At the rev-vdW-DF2 level, the point defect Li_{Zn} in Al2Sc3Zn (P4/mmm) (1 in 4) (remark: doubtful: it includes the strain energy of another functional's geometry) shows a substitution energy of 0.9 eV.
At the BEEF-vdW level, the (110) face of EuHg (Pm-3m) (10.7 Å film) shows a net moment of 3.6 μB per atom.
At the LDA level, dibarium nitride (R-3m) shows a density of states within about 0.2 eV of the Fermi level of 0.683 states/eV per atom and a mean Fermi velocity of 2.755 10⁵ m/s.
At the vdW-DF3-opt2 level, Mg2ZrAu2Ga2 (C2/m) shows a calculated band gap of 0.0 eV.
At the HSE06 level, HgGeS (P3m1) (remark: doubtful: it includes the strain energy of another functional's geometry) shows an energy of formation of -0.1 eV per atom.
At the MN15-L level, C2HfSi (Pmc21) shows a calculated widest gap near the Fermi level of 0.530 eV and a calculated gap between filled and empty levels of 0.530 eV.
According to PBEsol, a (001) film of SbY2 (about 8 Å thick, with Er for the outermost Y) has a density of states within about 0.2 eV of the Fermi level of 3.281 states/eV per atom, a spin polarisation near the Fermi level of -88.22 % and a largest spin moment on one atom of 2.355 μB.
According to HSE06, the point defect Te_{Sb} (site 2 of 3) in ordered AlAs0.5Sb0.5 (Cm) (1 in 8) (remark: doubtful) has a density of states within about 0.4 eV of the Fermi level of 0.208 states/eV per atom.
When undoped CsSe3YZn (Cmcm) is measured, the band gap is 2.41 eV ((010) face, optical). At the HSE06 level, the point defect Sb_{Se} (4-fold site) in CsSe3YZn (Cmcm) (1 in 18) shows a calculated widest gap near the Fermi level of 2.487 eV and a calculated gap between filled and empty levels of 0.000 eV.
At the LDA level, CuInTeS (P1) shows a calculated band gap of 0.0 eV.
At the PBEsol level, a (110) film of La5ScZn4 (about 8 Å thick) shows a density of states within about 0.2 eV of the Fermi level of 1.157 states/eV per atom.
At the optPBE-vdW level, a sheet of TiSn2TaS8 (P2/m) (1 layer) (remark: doubtful: the cells may differ in a second way, such as a distortion that only some of them made, so their differences needn't come from the stated change) shows a work function of 6.0 eV.
At the r2SCAN level, the (11-20) face of CuIrSrZn (R3m) (4.3 Å film) shows a work function of 3.7 eV.
According to r2SCAN, the point defect Cd_{Ga} (site 2 of 3) in Ag3AlGa2Se6 (I-4) (1 in 4) has a lattice constant a of 6.009 Å, a lattice constant c of 33.52 Å, a mean distance from the doped site to its 4 nearest neighbours of 2.631 Å and a change in volume per atom of 1.727 %.
At the HSE06 level, NbW3Si8 (P4/mmm) shows a density of states within about 0.4 eV of the Fermi level of 0.157 states/eV per atom.
At the HSE06 level, a neutral Zr-on-Ir antisite in Zr4IrGa (I422) (24-atom cell) shows a density of states within about 0.4 eV of the Fermi level of 0.800 states/eV per atom.
At the r2SCAN+D4 level, the (10-10) surface of CuAuO2 (P63/mmc) (5.2 Å film) shows a net moment of 0.0 μB per atom.
According to HISS, Mn substituting for Cu (site 1 of 3) in CoCu5Sn6 (R-3) (1 in 20) (remark: doubtful) has a spin polarisation near the Fermi level of -5.42 % and a net spin moment of the cell of 9.367 μB.
According to r2SCAN, BaBiCl3I3Li (P1) has a bulk modulus of 21 GPa.
At the PBEsol level, the point defect Au_{Pt} in Ni3Pt2 (R-3m) (25% Au) shows a density of states within about 0.4 eV of the Fermi level of 1.409 states/eV per atom, a spin polarisation near the Fermi level of -56.39 %, a net spin moment of the cell of 4.902 μB and a largest spin moment on one atom of 0.782 μB.
At the r2SCAN+rVV10 level, a sheet of IScTe (Pmmn) (1 layer) shows an ionization potential of 5.4 eV.
According to PBEsol, the (101) face of Co2Ni (I41/amd) (10.3 Å film) has a density of states within about 0.2 eV of the Fermi level of 1.126 states/eV per atom, a spin polarisation near the Fermi level of -75.70 % and a largest spin moment on one atom of 1.896 μB.
According to vdW-DF-C09, the (001) face of Ge2NbSc2Ta (P-4m2) (14.7 Å film) has a work function of 2.2 eV.
According to r2SCAN+D3(BJ), the (11-20) face of AlCaCuZn (R3m) (4.2 Å film) has a work function of 3.8 eV.